Computed values

When the (010) surface plane of orthorhombic Sr₈Pd₂₃TaO₃₂ (strontium palladium tantalum oxide) (#44) is calculated with DFT-r2SCAN, the surface formation energy is 1.56 J/m².

When monoclinic Ba-Mg-Pt compound BaMg₃Pt₂ (#12) is calculated with DFT-r2SCAN, the heat of formation is -0.72 eV per atom.

When tetragonal Ti-Pt compound TiPt₇ (#139) is calculated with DFT-r2SCAN, the volume is 15.2 A^3/atom.

We ran DFT-HSE06 on hexagonal Ba3 Mg1 O9 Sb2 (#194) and found that its volume is 14.3 A^3/atom. In the lab, Ba3 Mg1 O9 Sb2 (P63/mmc) shows a volume of 14.21 Å³/atom (diffraction).

We ran r2SCAN+rVV10 on monoclinic Ge2 Mn1 Se4 (#12) and found that its density is 4.96 g cm⁻³, its decomposition energy (negative if stable) is 20 meV/atom and its atomization energy per atom is 3.64 eV per atom.

We ran DFT-r2SCAN on Ba3Pd2Zn7 (I4/mmm) and found that its density is 5.60 g cm⁻³, its decomposition energy (negative if stable) is 124 meV/atom, its atomization energy per atom is 2.33 eV per atom and its Fermi-level density of states is 0.57 per eV per atom.

We ran PBE0 on cubic SnF₂ (tin difluoride) (#225) and found that its volume is 16.7 A^3/atom. As measured, SnF2 (P212121) has a volume of 18.11 Å³/atom (diffraction).

When tetragonal CaPt₂Ge₂ (calcium platinum germanide) (#129) is calculated with DFT-r2SCAN, the total magnetic moment per atom is 0.00 μB per atom.